Calculated properties

* Sn2GeSiO8 [P2], substitutional aluminum on the germanium site (Al_Ge), 1 out of 4: HSE06 theoretical widest gap near the Fermi level 3.497 eV, theoretical gap between filled and empty levels 0.280 eV, net spin moment of the cell 1 μB, largest spin moment on one atom 0.218 μB
* ZrHf3CN3 [I4mm], neutral vacancy on the nitrogen sublattice (V_N) (next to 4 Hf and 2 Zr), 32-atom supercell, elemental reference states: MACE-MPA-0 (machine-learned potential) formation energy 3.70 eV
* Ga3Al2P4As [Cm], (010) surface, 7.8 Å film: PBE (remark: doubtful: it includes the strain energy of another functional's geometry) surface energy 0.77 J/m²
* Al2Ga2As3Sb [R3m], neutral vacancy on the arsenic sublattice (V_As) (next to 4 Al), calculated in a cell of 32 atoms: PBEsol (remark: doubtful) net spin moment of the cell 0.086 μB, largest spin moment on one atom 0.005 μB
* hexagonal GaN(10-10) surface, film 5.6 angstroms in thickness: HSE06@PBE electron affinity 3.64 eV; vs experiment: electron affinity = 4.06 eV ((10-10) face, scanning tunnelling spectroscopy in vacuum)
* Al2SrSi2 [P-3m1], substitutional cadmium on the aluminum site (Cd_Al), 1 out of 12: PBEsol lattice constant a 4.188 Å, lattice constant c 7.372 Å, mean distance from the doped site to its 4 nearest neighbours 2.647 Å, change in volume per atom 1.070 %
* PdFeSi4 [R-3m], neutral vacancy on the palladium sublattice (V_Pd), calculated in a cell of 24 atoms: PBEsol density of states within about 0.4 eV of the Fermi level 0.457 states/eV per atom
* SrAlGe [P-6m2], (11-20) surface, 10.7 Å film: r2SCAN+SOC density of states within about 0.2 eV of the Fermi level 0.403 states/eV per atom
* SnSb2Te4 [R-3m], 2D slab, 2-layer stack: rev-vdW-DF2 ionization energy 4.86 eV
* AlB3P2Sb2 [Cmm2]: r2SCAN+D4 density of states within about 0.4 eV of the Fermi level 0.038 states/eV per atom
* Mo2WTa(010) surface [Cmm2], film 11.4 angstroms in thickness: PBE surface energy 2.83 J/m²
* elpasolite AlLiNa2H6, substitutional zinc on the lithium site (Zn_Li), 1 out of 4: r2SCAN (remark: doubtful) change in volume per atom 2.766 %
* ZrTi3O8 [Cmmm]: SevenNet-l3i5 (machine-learned potential) formation energy -3.07 eV per atom
* GaSe [P-6m2], sheet, 1 layer: PBE+D3(BJ) electron effective mass 0.16 electron masses
* In2GaAlP4 [Cm]: GFN1-xTB (tight binding) elastic Debye temperature 330.1 K
* argutite (GeO2), (100) face, film 11.1 angstroms in thickness: HSE06@PBE electron affinity 6.07 eV
* HgCd4S5(100) surface [I-4m2], film 6.3 angstroms in thickness: LAK ionization energy 6.11 eV
* PbSnGe2 [Pm]: PBEsol volume 29.8 Å³ per atom
* TiZrSi2Ge2 [P2], substitutional tungsten on the zirconium site (W_Zr) (next to 6 Ge and 4 Si), 1 out of 4: PW91 (remark: doubtful: it includes the strain energy of another functional's geometry) substitution energy 1.41 eV
* Ge7Si [Cmm2], neutral Ge vacancy (site 3 of 5), 32-atom cell: GFN1-xTB (tight binding) theoretical gap between filled and empty levels 0.000 eV
* B4N2AsP [R3m], (11-20) surface, 5.9 Å film: BLYP ionization energy 4.70 eV
* In3AlPAs3 [Pm]: LDA (remark: doubtful: it includes the strain energy of another functional's geometry) energy of mixing from In4PAs3 and Al4PAs3 in the Pmm2 structure 4.653 meV/atom
* SnSSe [P3m1], 2D slab, 2-layer stack: LAK (remark: doubtful) ionization energy 6.78 eV
* MoWS4 [P-6m2], substitutional antimony on the molybdenum site (Sb_Mo), doped with 25% antimony and biaxially strained by +2.25% in the (0001) plane: LDA (remark: doubtful) net spin moment of the cell 0.001 μB, largest spin moment on one atom 0.000 μB
* alpha-NiS [P63/mmc]: PET-OMat-S (machine-learned potential) volume 13.3 Å³ per atom; vs experiment: volume = 13.71 Å³/atom (300 K, diffraction)
* Nb8CN7 [P-3m1], neutral boron interstitial (B_i), 32-atom supercell, elemental reference states: PET-MAD-S 1.6 (machine-learned potential) formation energy 5.12 eV
* Ni3O4 [I41/amd]: r2SCAN density of states within about 0.4 eV of the Fermi level 0.603 states/eV per atom, spin polarisation near the Fermi level 26.49 %, largest spin moment on one atom 1.728 μB
* ScMo2Ga4 [I4/mmm], (101) surface, 12.3 Å film: MACE-MPA-0 (machine-learned potential) surface energy 1.40 J/m²
* TiCoSi [Pnma], (100) surface, 9.2 Å film: r2SCAN theoretical band gap 0.00 eV
* PdPtSi2(010) surface [Pmc21], film 6.1 angstroms in thickness: PBEsol (remark: doubtful: it includes the strain energy of another functional's geometry) surface energy 2.31 J/m²
* layered MnLi2O3: PBEsol+U largest spin moment on one atom 2.972 μB; vs experiment: ordered moment = 2.29 μB (monoclinic layered honeycomb, single crystal, for Mn, 10 K, single-crystal neutron diffraction)
* Na4KCl5 [C2/m], neutral oxygen interstitial (O_i), 30-atom supercell, elemental reference states: r2SCAN formation energy 1.28 eV